Computed values

We ran PET-OMAD-S (machine-learned potential) on KHgSb (P63mc) and found that its volume per atom is 38.2 Å^3/atom.

We ran PBEsol on face-centered cubic gold and found that its C44 is 38.09 GPa, its ν_H is 0.429, its longitudinal wave velocity of the polycrystalline aggregate is 3.315 km s⁻¹, its isotropic aggregate V_S is 1.166 km s⁻¹ and its elastic-constant Debye temperature T_D is 152.6 K. In the lab, it shows a C44 of 42 GPa (fcc), a Poisson's ratio of 0.44 (293 K), a longitudinal speed of sound of 3240 m/s, or 3.24 km/s (293 K, hard drawn), a transverse speed of sound of 1.2 km/s (approximate) and a Debye temperature of 165 K (compiled low-temperature limit).

When bcc Fe (Im-3m) is calculated with PBE, the volume per atom is 11.6 Å^3/atom. As measured, Fe (Im-3m) has a volume of 11.77 Å³/atom (300 K, diffraction).

When SnSSe (P63mc) (+1.6% biaxial strain in the (0001) plane, other dimensions held) is calculated with B3PW91, the calculated E_g (direct) is 2.003 eV.

We ran AM05 on Rb2MnSe2 (Ibam) (+2.4% biaxial strain in the (100) plane) and found that its total magnetic moment per atom is 1.00 μB per atom.

When In2NP (Pmn21) is calculated with PBE+D3(BJ), the formation energy from the elements is 0.02 eV per atom.

We ran PBE on Hf9Mn6CoIn14 (Fm-3m) and found that its length of lattice vector a is 13.40 Å.

We ran PBEsol on low-temperature 4H-strontium manganite (remark: not the ground state) and found that its volume per atom is 11.6 Å^3/atom. Experimentally, SrMnO3 (P63/mmc) has a volume of 11.64 Å³/atom (diffraction).

When a 2D slab of arsenic trisulfide (As2S3) (+2% uniaxial strain in its plane, at right angles to a shortest lattice vector) is calculated with PBEsol+D3, the strain energy is 1.986 meV per atom and the σ_2D (uniaxial, tensile positive) is 0.722 N/m.

We ran PBE on ordered AgIn0.5Al0.5O2 (P-1) (P-1 order) (remark: doubtful) and found that its m_h* (harmonic average over directions) is 0.871 m_0.

We ran PBE+D3(BJ) on Sn3S5Se (P3m1) (-1% uniaxial strain along [11-20]) and found that its electron effective mass m* is 0.37 m_0.

When ScAg3C (Pm-3m) is calculated with LDA, the compression modulus is 141 GPa.

When TaMo6 (Fmmm) (+2% uniaxial strain along [010]) is calculated with PBE, the calculated electronic band gap is 0.00 eV.

When MgZn7Te8 (Pm) is calculated with HSE06@PBE, the calculated E_g (direct) is 2.216 eV.

When ordered InP0.2As0.8 (Cm) is calculated with GFN1-xTB (tight binding), the Voigt–Reuss–Hill shear modulus is 15.89 GPa and the Young's modulus (Voigt–Reuss–Hill average) is 43.50 GPa.

We ran MACE-MPA-0 (machine-learned potential) on Cu2FeSnS4 (Fmm2) (+1% uniaxial strain along [100]) and found that its strain energy is 0.398 meV per atom and its stress along the uniaxial loading direction (positive for tension) is 0.636 GPa.

We ran mBJ on GaAlN2 (P3m1) and found that its calculated E_g (direct) is 3.790 eV.

When HgMnTe2 (Cm) is calculated with PBE+U (remark: doubtful: the gap is so narrow that the bands may be inverted), the electron effective mass m* is 0.04 m_0.

We ran PBEsol on ordered CdSe0.8Te0.2 (I-4m2) (on the lattice of Hg5Se4Te) and found that its calculated E_g (direct) is 0.321 eV. When CdSe0.8Te0.2 (alloy, P63mc) is measured, the band gap is 1.56 eV (film, optical absorption).

We ran PBE on tungsten diphosphide (WP2) (Cmc21) (-1% uniaxial strain along [010]) and found that its volume per atom is 14.8 Å^3/atom. When unstrained WP2 (Cmc21) is measured, the volume is 14.64 Å³/atom (diffraction).

When Sr2TiTaO6 (P4/mmm) (-3% uniaxial strain along [100]) is calculated with PBE, the volume per atom is 12.7 Å^3/atom.

We ran r²SCAN on ordered NiGe0.25Si0.75 (R3) and found that its density of states N(E) averaged over approximately E_F ± 0.2 eV is 0.313 states/eV per atom.

When BiRuO3 (R3m) is calculated with MACE-MPA-0 (machine-learned potential), the volume per atom is 13.5 Å^3/atom.

When Hf3C2N (C2/m) (+1.5% biaxial strain in the (010) plane) is calculated with PET-OMAD-S (machine-learned potential), the strain energy is 8.308 meV per atom and the average in-plane normal stress (+ tensile, − compressive) is 7.330 GPa.